Sr3ZrHf2O9 in P4/mmm, +3% biaxial strain in the (001) plane / PET-MAD-S 1.6 (machine-learned potential) / volume per atom: 15 Å^3/atom
kesterite copper zinc tin sulfide, -2% uniaxial strain along [001] / PBEsol / volume per atom: 19 Å^3/atom [experiment: unstrained Cu2ZnSnS4 (I-4): volume = 20.02 Å³/atom (293 K, diffraction)]
Zr2Nb2WC5 in R-3m / PBE / volume per atom: 12 Å^3/atom
LiTiO2 in R3m / CHGNet 0.3.0 (machine-learned potential) / volume per atom: 10 Å^3/atom
alpha-cadmium(II) sulfate / PBE / volume per atom: 13 Å^3/atom [experiment: volume = 12.12 Å³/atom (diffraction)]
Hf3TiO8 in P4/mmm, at 20 GPa / PET-MAD-S 1.6 (machine-learned potential) / volume per atom: 10 Å^3/atom
AlGaP2 in Pmmn / PET-OMat-S (machine-learned potential) / volume per atom: 17 Å^3/atom
GeSnN2 in R-3m / SevenNet-l3i5 (machine-learned potential) / volume per atom: 13 Å^3/atom
MgHgCu in Imma / LDA / volume per atom: 17 Å^3/atom
ordered GeS0.5Se0.5 in P4/nmm / SevenNet-l3i5 (machine-learned potential) / volume per atom: 24 Å^3/atom
ordered Ge0.625Si0.375 in Cm / SevenNet-0 (machine-learned potential) / volume per atom: 22 Å^3/atom
2H-silver aluminum oxide, +3% biaxial strain in the (0001) plane / PBEsol / volume per atom: 12 Å^3/atom [experiment: unstrained AgAlO2 (P63/mmc): volume = 11.09 Å³/atom (diffraction)]